Computed values

According to DFT-r2SCAN, Al3In2As2Sb3 [Cm] has a volume of 29 Å³ per atom.
At the DFT-HSE06 level, NaGaCr2O8 [C2/m, no. 12] (+1.2% biaxial strain in the (100) plane) shows a volume of 14 Å³ per atom.
At the DFT-PBEsol level, LaMn2GeSi [I4mm] (spins alternating (110) planes) shows a volume of 17 Å³ per atom.
At the SCAN level, chalcopyrite CuAlSe2 (+0.5% uniaxial strain along [001]) shows a volume of 21 Å³ per atom. As measured, unstrained CuAlSe2 (I-42d) has a volume of 21.54 Å³/atom (diffraction).